{"formula": "Rb₃Nb₂AsSe₁₁", "sg": "Cc, #9", "xc": "B3LYP", "volume [Å³ per atom]": 34.3, "experiment": "volume 29.12 Å³/atom (diffraction)"}
{"formula": "CsYHgSe₃", "sg": "Cmcm, #63", "xc": "r²SCAN+D3", "volume [Å³ per atom]": 31.0, "experiment": "volume 30.65 Å³/atom (153 K, diffraction)"}
{"formula": "Be₄B", "sg": "P4/nmm, #129", "xc": "PBE0", "volume [Å³ per atom]": 7.8, "experiment": "volume 8.00 Å³/atom (diffraction)"}
{"formula": "2H-WSe₂", "xc": "hybrid DFT (HSE06)", "volume [Å³ per atom]": 23.6, "experiment": "volume 20.15 Å³/atom (diffraction)"}
{"formula": "ferroelectric LiNbO3", "sg": "R3c", "xc": "PBE+D3", "volume [Å³ per atom]": 10.6, "experiment": "volume 10.62 Å³/atom (293 K, diffraction)"}
{"formula": "Pd", "sg": "Fm-3m", "xc": "r²SCAN+D4", "volume [Å³ per atom]": 14.8, "experiment": "volume 14.75 Å³/atom (diffraction)"}
{"formula": "CdSb", "sg": "Pbca, #61", "xc": "PBE0", "volume [Å³ per atom]": 29.3, "experiment": "volume 28.46 Å³/atom (diffraction)"}
{"formula": "Ni₂TaAl", "sg": "Fm3̄m, #225", "xc": "revPBE", "volume [Å³ per atom]": 13.6}
{"formula": "MnSO₄", "sg": "Cmcm, #63", "xc": "vdW-DF2", "volume [Å³ per atom]": 12.8, "experiment": "volume 12.09 Å³/atom (diffraction)"}
{"formula": "CsLu₇Se₁₁", "sg": "Cmce, #64", "xc": "DFT (r2SCAN)", "volume [Å³ per atom]": 28.5, "experiment": "volume 28.19 Å³/atom (293 K, diffraction)"}
{"formula": "Ca₁₀Ge₁₆B₆O₅₁", "sg": "Pba2, #32", "xc": "hybrid DFT (HSE06)", "volume [Å³ per atom]": 11.4}
{"formula": "Pb4(BO3)2(SO4)", "sg": "P21/c", "xc": "hybrid DFT (HSE06)", "volume [Å³ per atom]": 15.1, "experiment": "volume 14.55 Å³/atom (294 K, diffraction)"}